Au2In2SeS3 [Cm] by DFT (r2SCAN) -> harmonic mean of the directional hole effective masses 0.932 mₑ
B19 TiPd by DFT (r2SCAN) -> volume 15.4 Å3/atom [observed: TiPd (Pm-3m): volume = 16.08 Å³/atom (diffraction)]
AuInBi [P6₃mc, #186] by DFT (r2SCAN) -> formation energy -0.07 eV/atom
L21 NbCo₂Al, ε_biax = +0.8% in the (001) plane by DFT (r2SCAN) -> mass per unit volume 7.487 g/cm3, mean NN distance 2.578 Å, shortest Nb nearest-neighbour distance 2.578 Å, maximum distance from Nb to its first-shell neighbors 2.578 Å, ε_⊥ (normal to the (001) plane) -0.716 %
alpha-plumbic oxide, [100] axis strained uniaxially by -0.5% by PET-OMAD-S+D3(BJ) (machine-learned potential) -> total energy per atom referenced to zero strain 0.090 meV atom⁻¹, σ (uniaxial, tension positive) -0.420 GPa
RhPt₃ [Pmmm, #47] by DFT (PBEsol) -> formation energy -0.01 eV/atom
Pd₂HgCu₃ [P4/mmm, #123] by DFT (PBEsol) -> theoretical band-gap energy 0.00 eV
CsScSeTe [R3m, #160] by PBE0-1/3 -> theoretical minimum direct energy gap 3.432 eV
BaRaCaTeO₆ [F4̄3m, #216] by vdW-DF2 -> theoretical band-gap energy 2.38 eV
Zr₂SiGeO₈ [I4̄m2, #119], ε_biax = +2% in the (110) plane by hybrid DFT (HSE06) -> theoretical minimum direct energy gap 6.536 eV
ErPdBi [F4̄3m, #216] by DFT (r2SCAN) (remark: without LO-TO splitting) -> highest-frequency Γ mode without LO–TO splitting 134 cm^-1
Li2MgZn [Fm-3m] by DFT (r2SCAN) -> theoretical band-gap energy 0.00 eV
K₂BaTa₂O₇ [I4/mmm, #139], 4 GPa by DFT (PBEsol) -> theoretical minimum direct energy gap 2.442 eV
Ti₂VMoN₂ [Imm2, #44] by optPBE-vdW -> near-Fermi-level density of states (DOS, window half-width ≈ 0.2 eV) 0.773 states/eV per atom
Sc4PdNi2Cu [R-3m], +0.5% biaxial strain in the (10-10) plane by r2SCAN+rVV10 -> theoretical band-gap energy 0.00 eV
ScIr₂Ga [Fm3̄m, #225] by hybrid DFT (HSE06) -> volume 14.9 Å3/atom
ZnIn₃AsTe₄ [P1, #1], in the ZnIn₃AsSe₄ lattice by HISS -> theoretical minimum direct energy gap 2.145 eV
In₂Ga₂AlAs₅ [I4̄m2, #119] by TASK -> theoretical minimum direct energy gap 1.346 eV
Cs₂CaH₂F₂ [I4/mmm, #139], 1 GPa by PBE0+SOC -> volume 22.0 Å3/atom
Al₂BP₂As [I4̄m2, #119], [100] axis strained uniaxially by +2% by PBEsol+D3(BJ) -> σ (uniaxial, tension positive) 2.896 GPa
Ti₂V₃CN₄ [P6̄m2, #187], in the Ti₂Nb₃CN₄ lattice by DFT (LDA) -> magnetic moment 0.00 Bohr magnetons per atom
BaNi₂Pb₂O₇ [I4/mmm, #139] by HISS (remark: not the ground state) -> magnetic moment 0.33 Bohr magnetons per atom
Sr₂BiSb₂ [Immm, #71] by MACE-MPA-0 (machine-learned potential) -> formation energy -0.78 eV/atom
In₄NSbPAs [Cm, #8], [010] axis strained uniaxially by +1.5% by hybrid DFT (HSE06) -> volume 25.4 Å3/atom